Sc4YN5 [R-3m]
functional: TPSS
remark: doubtful: it includes the strain energy of another functional's geometry
ΔEf: -2.0 eV/atom

Be2AsI [P3m1]
functional: LDA (VWN)
electron effective mass: 0.40 m0

WPtSe4 [P3m1]
functional: r2SCAN+rVV10
ΔEf: -0.3 eV/atom

WReS2Se2 [P-6m2], at a pressure of 6 GPa
functional: r2SCAN+rVV10
spin polarisation near the Fermi level: 38.15 %
maximum site-projected spin moment: 0.682 Bohr magnetons

L12 Ni3Mn [Pm-3m]
functional: revPBE
atomic volume: 12 A^3/atom
observed: volume = 11.60 Å³/atom (diffraction)

CoNi3Ge2Si2 [Pm], +0.5% [001] uniaxial strain
functional: r2SCAN+rVV10
electronic DOS in a window of about ±0.2 eV centered on the Fermi energy: 0.284 states/eV per atom

CrTa2O7 [Cm]
functional: PBE+U
ΔEf: -2.9 eV/atom

Au2CuSn3 [P6_3/mmc]
functional: MACE-MPA-0 (machine-learned potential)
atomic volume: 22 A^3/atom

InAl2N3 [P63mc]
functional: DFT-r2SCAN
atomic volume: 12 A^3/atom

NaV3S2O14 [R32]
functional: PBE+U
net magnetic moment μ: 0.0 Bohr magnetons per atom

LiAgIn2S4 [I-4]
functional: DFT-PBEsol
remark: doubtful
⟨ε∞⟩: 6.348

SnSiO4 [Cmmm], -0.8% biaxial strain in the (100) plane
functional: DFT-PBE
longest Sn–neighbour distance in the first coordination sphere: 2.087 Å
(100) out-of-plane strain: 0.363 %

ZrTiV2N4 [P2/m], ε_biax = -1.2% in the (001) plane
functional: DFT-r2SCAN
remark: doubtful
atomic volume: 10 A^3/atom

CaSnO3 [R-3], +0.5% [0001] uniaxial strain
functional: DFT (LDA)
calculated E_gap: 3.0 eV
observed: unstrained CaSnO3 (R-3): band gap = 4.4 eV (powder, optical absorption)

HgZn3S2Se2 [Cm]
functional: MACE-MPA-0 (machine-learned potential)
lowest zone-centre optic mode frequency (negative when imaginary): 21.06 cm⁻¹

tetragonal WSi2, -1% [100] uniaxial strain
functional: LAK
electronic DOS in a window of about ±0.2 eV centered on the Fermi energy: 0.065 states/eV per atom
strain energy per atom: 1.733 meV atom⁻¹
uniaxial normal stress (compression negative): -4.153 GPa

Mg3ZnO4 [Cmmm]
functional: DFT-PBE
calculated lowest direct band-gap energy E_dir: 3.373 eV

Ti4CN3 [P4/mmm], +1% uniaxial strain along [001]
functional: PET-OMAD-S (machine-learned potential)
strain energy per atom: 1.517 meV atom⁻¹
uniaxial normal stress (compression negative): 5.000 GPa

Co2FeCd [Fm-3m]
functional: revPBE
calculated E_gap: 0.0 eV

ordered ZnS0.5Se0.5 [R3m]
functional: DFT (LDA)
atomic volume: 20 A^3/atom

WC-type MoN [P-6m2]
functional: SevenNet-0 (machine-learned potential)
ΔEf: -0.4 eV/atom
observed: MoN (phase not stated): formation enthalpy = -17 kcal/mol, or -0.369 eV/atom

WS3 [Pm-3m], +3% biaxial strain in the (001) plane
functional: optB88-vdW
avg. in-plane stress (+ = tension): 5.765 GPa

Se5Te [C2], ε_biax = +1.5% in the (010) plane
functional: PBE+D3(BJ)
atomic volume: 26 A^3/atom

SnSe2 [Fd-3m]
functional: DFT (LDA)
atomic volume: 25 A^3/atom
observed: SnSe2 (P-3m1): volume = 25.64 Å³/atom (diffraction)

cubic ReO3, ε_biax = +1.5% in the (110) plane
functional: DFT-PBEsol
average vF: 8.439 10⁵ m/s
strain energy per atom: 7.849 meV atom⁻¹
avg. in-plane stress (+ = tension): 6.458 GPa

inverse perovskite Ba3PbO, ε_biax = -0.8% in the (001) plane
functional: PBE+D3(BJ)
strain energy per atom: 1.180 meV atom⁻¹
avg. in-plane stress (+ = tension): -0.675 GPa

Co3Pd2Ni2 [R3m]
functional: DFT-r2SCAN
electronic DOS in a window of about ±0.2 eV centered on the Fermi energy: 0.920 states/eV per atom
spin polarisation near the Fermi level: -67.18 %
maximum site-projected spin moment: 2.077 Bohr magnetons

SrAgMnAs2 [I-4m2]
functional: DFT-PBEsol
density: 6.356 g/cm^3
average nearest-neighbor distance ⟨dNN⟩: 2.720 Å
length of lattice vector a: 4.167 Å
unit-cell edge length c: 12.04 Å
average nearest-neighbor distance at the 4-coordinate Ag site: 2.573 Å

stannite-type Cu2FeSnSe4
functional: DFT-r2SCAN
length of lattice vector a: 5.726 Å
unit-cell edge length c: 11.21 Å
density: 5.581 g/cm^3
average nearest-neighbor distance ⟨dNN⟩: 2.438 Å
observed: a = 5.664, c = 11.33 Å (stannite, 300 K), density = 5.63 g/cm³ (tetragonal, X-ray density)

Sn3Ge3N8 [Imm2]
functional: DFT-PBE
remark: doubtful: the gap is so narrow that the bands may be inverted
electron effective mass: 0.10 m0

Pb3ZrTi2O9 [P4mm], +1% uniaxial strain along [001]
functional: PW91
reciprocal of the direction-averaged inverse hole effective mass: 0.493 m0

Sr2ZrHfS6 [P-3m1], on the lattice of Sr2ZrTiS6
functional: DFT-PBE
average nearest-neighbor distance ⟨dNN⟩: 2.677 Å
average nearest-neighbor distance at the 6-coordinate Hf site: 2.523 Å